formula & symmetry & theory & atomic volume [Å3/atom] & experimental value \\
\hline
β-NaFeO2-type LiInSe$_{2}$ & - & DFT (r2SCAN) & 26 & - \\
Sb$_{8}$Te$_{9}$ & R$\bar{3}$m & r2SCAN+D4 & 33 & volume = 31.85 Å³/atom (293 K, diffraction) \\
B1 InAs & - & DFT (r2SCAN) & 23 & InAs (F-43m): volume = 27.79 Å³/atom (diffraction) \\
NiAs-type ScTe & P63/mmc & DFT (r2SCAN) & 26 & - \\